Calculated properties

AuTh4Se3 (I4/mmm) / r²SCAN+rVV10 / cell volume per atom: 26.7 Å³ per atom
tetragonal FeNi4S4 (I-42m) / DFT-r2SCAN / cell volume per atom: 14.9 Å³ per atom
rhombohedral Ni2ScSn2V (R3m) / DFT-r2SCAN / cell volume per atom: 17.5 Å³ per atom
Mg7Si8O22(O2) (C2/m) / DFT-r2SCAN / cell volume per atom: 11.6 Å³ per atom
In3VO6 (R3) / r²SCAN+U / cell volume per atom: 12.1 Å³ per atom
monoclinic Ba3O13V4 (C2/c) / DFT-HSE06 / cell volume per atom: 17.1 Å³ per atom; vs measured: volume 16.68 Å³/atom (diffraction)
monoclinic CuGaSTe (Cc) / DFT-HSE06 / cell volume per atom: 22.9 Å³ per atom
tetragonal Co2Ga4Tc (P4/mmm) / DFT-r2SCAN / cell volume per atom: 13.7 Å³ per atom
monoclinic C4HfSc5 (C2/m) / DFT-r2SCAN / cell volume per atom: 15.5 Å³ per atom
Ca2ScPt7P3 (I-4m2) / DFT-r2SCAN / cell volume per atom: 17.0 Å³ per atom
Ca2Sn3O8 (P63mc) / DFT-r2SCAN / cell volume per atom: 14.2 Å³ per atom
Sb2SeS2 (Pnma) / HSE06+D3 / cell volume per atom: 26.2 Å³ per atom
tetragonal CuHgSe2 (I-42d) / DFT-HSE06 / cell volume per atom: 24.5 Å³ per atom
Mn2Ru4GaGe (R-3m) / DFT-r2SCAN / cell volume per atom: 13.3 Å³ per atom
VB2O4 (C2/c) / r²SCAN+U+rVV10 / cell volume per atom: 8.0 Å³ per atom
tetragonal Ge2Mn2Y (I4/mmm) / DFT-r2SCAN / cell volume per atom: 18.1 Å³ per atom
rhombohedral Lu5Se4 (R-3m) / DFT-r2SCAN / cell volume per atom: 23.4 Å³ per atom
cubic BaCuGa (P213) / rev-vdW-DF2 / cell volume per atom: 25.6 Å³ per atom
tetragonal GeMn7N2 (P4/mmm) / DFT-r2SCAN / cell volume per atom: 12.7 Å³ per atom
monoclinic bismuth orthoborate (P21/c) / r²SCANh / cell volume per atom: 13.1 Å³ per atom; vs measured: volume 13.07 Å³/atom (diffraction)
monoclinic Ge3Mg2O8 (C2/m) / r²SCANh / cell volume per atom: 10.2 Å³ per atom
tetragonal AgTe2Tm / DFT-r2SCAN / cell volume per atom: 28.9 Å³ per atom
tetragonal CaLi2S4Si (I-42m) / DFT-r2SCAN / cell volume per atom: 19.3 Å³ per atom
rhombohedral GeSbTe3 (R3m) / rev-vdW-DF2 / cell volume per atom: 30.0 Å³ per atom